Simulation summary

With HSE06, we obtain for Zr substituting for Nb (site 1 of 2) in NbIr in Pmma (1 in 12) a density of states within about 0.4 eV of the Fermi level of 0.685 states/eV per atom.
Calculations on a neutral Va_S center (6-fold site) in Bi2Sb2S3 in R-3m, no. 166 (supercell of 28 atoms) with SG4 yield a calculated gap between filled and empty levels of 0.000 eV.
Calculations on F substituting for N (site 3 of 8) in Cr2WMoN4 in P3m1 (4.17% F) with TM yield a density of states within about 0.4 eV of the Fermi level of 0.599 states/eV per atom.
In the lab, undoped CdGeP2 (I-42d) shows a band gap of 1.72 eV. With HSE06, we obtain for a Rh_Cd center in cadmium germanium phosphide chalcopyrite (1 in every 8 substituted) a calculated widest gap near the Fermi level of 0.367 eV and a calculated gap between filled and empty levels of 0.000 eV.
With PBEsol, we obtain for a Co_Si center in CrB-type zirconium monosilicide (1 in every 12 substituted) a substitution energy of 1.30 eV.
Calculations on the (100) surface of YRh2B2C in I4/mmm (9.4 Å film) with HISS+SOC (remark: doubtful: it includes the strain energy of another functional's geometry) yield a surface energy of 2.02 J/m2.
With PBEsol, we obtain for a rocksalt plutonium monoantimonide(001) slab (6.1-Å-thick slab) a surface energy of 0.72 J/m2.
With GAM, we obtain for B19 NbPt a density of states within about 0.2 eV of the Fermi level of 0.887 states/eV per atom and a mean Fermi velocity of 3.812 10⁵ m/s.
With PBEsol, we obtain for Al substituting for Ge in Co2Ge in P4/nmm (1 in 8) a lattice constant a of 3.491 Å, a lattice constant c of 5.833 Å, a mean distance from the doped site to its 9 nearest neighbours of 2.443 Å and a change in volume per atom of 0.113 %.
With PET-OMat-S (machine-learned potential), we obtain for PdNiCu4 in P4/mmm a volume of 12.2 Å³/atom.
Calculations on a V2MoB4(100) slab in Immm, no. 71 (4.5-Å-thick slab) with r2SCAN+SOC yield a work function of 4.70 eV.
With AM05, we obtain for a neutral Va_Mo center (site 1 of 2) in BaMoO3 in R-3m, no. 166 (30-atom simulation cell, with respect to the elemental phases) (remark: doubtful: it includes the strain energy of another functional's geometry) a formation energy of 0.12 eV.
With r2SCAN+D3(BJ)-ATM, we obtain for a Cl_O center in antiperovskite rubidium auride oxide (1 in every 7 substituted) (remark: doubtful: it includes the strain energy of another functional's geometry) a substitution energy of -1.10 eV.
With HSE06, we obtain for a neutral In_Hf center in HfIr2In in I4/mmm, no. 139 (32-atom simulation cell, with respect to the elemental phases) (remark: doubtful: it includes the strain energy of another functional's geometry) a formation energy of 2.55 eV.
Calculations on the (100) surface of GaAlBAs3 in Imm2 (3.8 Å film) with PBEsol yield an ionization energy of 4.91 eV.
With r2SCAN, we obtain for a neutral Te_S center (site 4 of 4) in a sheet of W2MoS4Te2 (27-atom simulation cell, with respect to the elemental phases) a formation energy of 1.01 eV.
Calculations on a Bi_Sn center (site 2 of 3) in La2Pd3TiSn4 in C222, no. 21 (1 in every 12 substituted) with vdW-DF2 yield a density of states within about 0.4 eV of the Fermi level of 0.606 states/eV per atom.
Calculations on ordered Cd0.25Hg0.75S in P-43m, no. 215 with HSE06 yield a calculated band gap of 0.84 eV.
With r2SCAN+rVV10, we obtain for a VW8(110) slab in I4/mmm, no. 139 (6.6-Å-thick slab) a density of states within about 0.2 eV of the Fermi level of 0.843 states/eV per atom.
With PBEsol, we obtain for Sn substituting for Ge (3-fold site) in Ca3Pt2Rh2Ge4 in C2/m (1 in 12) a density of states within about 0.4 eV of the Fermi level of 0.416 states/eV per atom.
Calculations on a Bi_Mg center (site 2 of 2) in Mg2ZnS3 in Cc, no. 9 (1 in every 12 substituted) with r2SCAN yield a net spin moment of the cell of 1 μB and a largest spin moment on one atom of 0.304 μB.
With MACE-MPA-0 (machine-learned potential), we obtain for Ti6C2O in P42/mnm, no. 136 a bulk modulus of 208 GPa.
In experiments on CuI (F-43m), the ionisation energy is 5.2 eV. With SCAN, we obtain for a sheet of CuI in P-3m1 (3 layers) an ionization energy of 4.94 eV.
Calculations on a Co_Fe center (3-fold site) in Fe5B2Si in I4/mcm, no. 140 (1 in every 20 substituted) with r2SCAN yield a lattice constant a of 5.537 Å, a lattice constant c of 10.26 Å, a mean distance from the doped site to its 3 nearest neighbours of 2.135 Å and a change in volume per atom of -0.226 %.